| compound | space group | system | functional | remark | calculated electronic band gap [eV] | experimental value |
|---|---|---|---|---|---|---|
| hexagonal WO3 | P6/mmm | (11-20) surface, 5.0 Å film | PBE | - | 0.00 | WO3 (hexagonal, P6/mmm): optical gap 3.17 eV (nanostructure, hydrothermal nanosheet film grown with 20% ethanol, UV-Vis Tauc plot) |
| Sc3Sb3Se2STe6 | - | ultrathin sheet | PBEsol | - | 0.76 | - |
| SiO2 | P6222 | - | GW (G0W0 from PBEsol) | - | 8.71 | SiO2 (quartz, P3121): band gap 9.0 eV (approximate) |
| ordered AlP0.4As0.6 | No. 44 | - | PBE+D4 | - | 1.51 | - |
| Al3BP4 | No. 8 | - | PBE+D3(BJ) | - | 0.85 | - |
| ordered Ge0.25Si0.75 | No. 160 | (11-20) surface plane, 7.8 Å film, hydrogen-capped | HSE06@PBE | - | 1.82 | - |
| B2 CoAl | - | (110) surface plane, 10.1 Å film | RPBE | - | 0.00 | bulk CoAl (Pm-3m): band gap 0 eV (metallic, no gap) |
| alumotantite (AlTaO4) | - | (010) surface plane, 16.9 Å film | HSE06@PBE | - | 5.25 | - |
| CuTaS3 | No. 62 | (001) surface plane, 17.5 Å film | HSE06 | - | 1.21 | CuTaS3 (Pnma): optical gap 1.0 eV (roughly, at an unstated temperature, by diffuse reflectance, on a powder) |
| ordered Sn0.25Ge0.75S | - | ultrathin sheet | rSCAN | doubtful: it relaxed to a cell whose proportions differ from the given one's by over 8% | 1.91 | - |
| 2H β-GaSe | - | ultrathin sheet, 1 layer | HSE06@PBE | - | 2.84 | GaSe (P63/mmc): band gap 3.0 eV (film, doped, 2 layers, 77 K, scanning tunnelling spectroscopy) |
| Hf2ZrTiN4 | No. 12 | (010) surface plane, 4.7 Å film | r²SCAN | - | 0.00 | - |
| ordered GaTe0.5Se0.5 | No. 156 | ultrathin sheet, 2 layers | PBE+D3(BJ) | - | 0.96 | GaTe0.5Se0.5 (alloy, monoclinic, C2/m): band gap 1.8 eV (nanostructure, photoluminescence) |
| corundum-type Rh2O3 | - | - | PBEsol0 | - | 3.19 | optical gap 1.22 eV (Rh2O3-I, corundum, indirect, weak transition near 830 nm, reflectance) |
| ordered Sn0.25Si0.75 | No. 42 | (010) surface plane, 14.4 Å film, hydrogen-capped | PBE | - | 0.56 | - |
| HfPtSi | No. 216 | (110) surface plane, 10.8 Å film | PW91 | doubtful: the gap is so narrow that the bands may be crossed or inverted | 0.13 | - |